With rigid-ion Morse (force field), we obtain for ordered Ca0.5Sr0.5ZrO3 (space group #123) an incompressibility of 184 GPa.
With revPBE, we obtain for LuBiAl2O6 (space group #123) (5 GPa) a calculated smallest valence-to-conduction band gap at the same k-point of 3.107 eV.
Calculations on MnFePt6 (space group #123) with GGA-PBEsol yield an electronic density of states at the Fermi level N(E_F) of 0.781 states/eV per atom, a degree of spin polarisation around E_F of 7.54 % and a maximum local spin moment of 3.745 Bohr magnetons.
With GGA-PBE, we obtain for pyrite-type RuS2 (space group Pa-3) an isotropic shear modulus μ (Hill approximation) of 122.2 GPa, an E_Hill of 296.9 GPa, an elastic stiffness c11 of 402.9 GPa, an elastic stiffness c12 of 58.44 GPa and an elastic stiffness c44 of 96.89 GPa.
Experiment gives Al (Fm-3m) a Poisson's ratio of 0.34, a longitudinal speed of sound of 6.42 km/s (polycrystal, 295 K), a transverse speed of sound of 3.13 km/s and a Debye temperature of 428 K (referred to 0 K). With PET-MAD-S 1.6 (machine-learned potential), we obtain for hcp Al an elastic stiffness c44 of 17.25 GPa, an isotropic Poisson ratio (VRH) of 0.343, a longitudinal sound velocity v_l (polycrystalline) of 6.715 km s⁻¹, an aggregate shear-wave velocity V_S of 3.281 km s⁻¹ and an elastic Debye temperature θ_D of 435.4 K.
With GGA-PBE, we obtain for PdNi2ZnSb4 (space group #10) (-3% isotropic strain within the (100) plane) a volume per atom of 19.2 Å³/atom.
Calculations on Sn5Cu3O8 (space group #99) with rev-vdW-DF2 yield a volume per atom of 16.5 Å³/atom.
With GGA-PBE, we obtain for Ru2Se3Te (space group P3m1) (remark: doubtful: it includes the strain energy of another functional's geometry) a formation energy of -0.08 eV/atom.